| Compound | Space group | Case | Method | Calculated minimum direct band gap [eV] | experiment |
|---|---|---|---|---|---|
| SnSr2S3(001) surface | C2/c | 4.0-Å-thick slab | HSEsol | 1.544 | - |
| HfCu2S3(010) surface | P21/m | 5.5-Å-thick slab | HSE | 1.181 | - |
| Sn2ZrHfS8(100) surface | I-4m2 | 4.2-Å-thick slab | SCAN+rVV10 | 1.812 | - |
| Sr5N2S2(110) surface | C2/m | 13.4-Å-thick slab | r²SCAN | 1.067 | - |
| Bi2Se2Te(100) surface | Immm | 12.7-Å-thick slab | HSE12s | 1.436 | bulk Bi2Se2Te (alloy, R-3m): band gap 0.25 eV (ARPES at 10-80 K) |
| ZnMg2N2(110) surface | I4/mmm | 8.8-Å-thick slab | GGA-PBEsol | 1.090 | - |
| Zn2Cs2STe2 | C2/m | - | r²SCAN | 2.073 | - |
| RbNbAsO5Cl | P4/nmm | (100) surface, 13.4 Å film | HSE | 4.844 | - |
| FeSeS(010) surface | P21/c | 11.0-Å-thick slab | HISS | 3.085 | - |
| RhKRb2Cl6(11-20) surface | P-3m1 | 10.5-Å-thick slab | r2SCAN+rVV10+SOC | 1.611 | - |
| Sr2SbBr(11-20) surface | R-3m | 4.7-Å-thick slab | HSE | 1.743 | - |
| InBiS3(001) surface | Pnma | 6.5-Å-thick slab | r2SCAN+SOC | 1.973 | InBiS3 (Pnma): band gap 1.3 eV (film, 500 nm, optical absorption) |
| Cd2HgTe3 | Imm2 | (100) surface, 9.2 Å film | HSE | 1.829 | - |
| Zn2MgP2 | - | (11-20) film, about 8 Å thick, orientation given in the ordered crystal's axes, with beryllium in place of the outermost zinc | HISS+SOC | 2.223 | - |
| AuGaSe2 | Pna21 | - | LDA | 1.199 | - |
| CaBiS2Cl | C2/m | - | r²SCAN | 2.563 | - |
| BiCsSTe(11-20) surface | R3m | 10.9-Å-thick slab | HSE | 1.977 | - |
| Zn2CdTe3 | Cmc21 | (100) surface, 13.1 Å film | r2SCAN+rVV10 | 2.201 | - |
| ZnCd3Te4(010) surface | Pmc21 | 15.6-Å-thick slab | r2SCAN+rVV10 | 1.650 | - |
| Al2In3P3Sb2 | R3m | - | HSEsol | 0.231 | - |
| ZnCd3S2Te2 | P3m1 | - | r2SCAN-L | 0.443 | - |
| SiBiTe3 | R-3 | sheet, 2-layer stack | sX-LDA | 1.543 | bulk SiBiTe3 (R-3): band gap 0.25 eV (infrared absorption edge) |
| AlGaInP3(110) surface | Cmc21 | 7.7-Å-thick slab | HISS | 2.972 | - |
| Ac2S2Te(11-20) surface | P-3m1 | 4.8-Å-thick slab | HSE | 2.976 | - |